Calculated properties

DFT (r2SCAN) run on monoclinic intermetallic TiMoAl2 (space group P21/m) finished: magnetic moment per atom = 0.00 Bohr magnetons per atom
r2SCAN+rVV10 run on monoclinic RuIrTeO6 (space group P21/c) finished: mean atomic volume = 11.3 Å3/atom
r2SCAN+U+rVV10 run on triclinic CuFe(CO3)2 (space group P-1) finished: E_f = -1.42 eV per atom
DFT (r2SCAN) run on monoclinic zinc molybdenum oxide (Zn2MoO5) (space group C2) finished: calculated minimum direct band gap = 1.07 eV
r2SCAN+rVV10 run on orthorhombic tantalum bismuth oxide (Ta2Bi2O) (space group Cmmm) finished: E_f = -0.62 eV per atom
DFT (r2SCAN) run on cubic perovskite SrRuO3 finished: first-stage gravimetric O2 release capacity = 3.4 %
DFT (r2SCAN) run on hexagonal intermetallic CaCo2Zn3 (space group P6/mmm) finished: E_f = -0.06 eV per atom
DFT (r2SCAN) run on cubic intermetallic Mn6IrGa(110) slab (space group Fm-3m) finished: surface energy = 1.76 J m-2
r2SCAN+U+rVV10 run on Bi3NiO6 (space group P-1) finished: mean atomic volume = 14.7 Å3/atom
r2SCAN+rVV10 run on tetragonal indium gallium sulfide (InGaS) (space group P4/nmm) finished: density = 5.54 g/cm3, energy relative to competing phases = 178 meV/atom, E_coh = 3.26 eV per atom, density of states at the Fermi level = 0.13 per eV per atom
r2SCAN+rVV10 run on rhombohedral potassium sodium barium sulfide (KNaBa2S3) (space group R3m) finished: shear elastic modulus = 17 GPa, Young's modulus = 42 GPa
DFT (r2SCAN) run on Ag2Cu(SO4)F2 (space group Cm), (31-2) surface (remark: may be polar) finished: surface energy = 0.37 J m-2
DFT (r2SCAN) run on triclinic ScBO3 (space group P-1) finished: mean atomic volume = 9.4 Å3/atom [lab value: ScBO3 (R-3c): volume 9.93 Å³/atom (diffraction)]
r2SCAN+rVV10 run on monoclinic B2SeS2 (space group C2/c) finished: density = 3.32 g/cm3, energy relative to competing phases = 32 meV/atom, E_coh = 4.65 eV per atom
r2SCAN+DMFT at 600 K with J = 0.55 eV and a fixed double counting run on Y2MnRh4B4 (space group Fmmm), j: 0.55, double counting: fixed, bands: r2scan, kelvin: 600 finished: magnetic-ion share of the DMFT DOS at the gap edge where that share is smaller (0 if gapless or if a wide band sets the gap) = 0.00 %
DFT (r2SCAN) run on tetragonal cobalt zinc silicide (Co2ZnSi) (space group P4/mmm), (110) surface finished: surface energy = 1.99 J m-2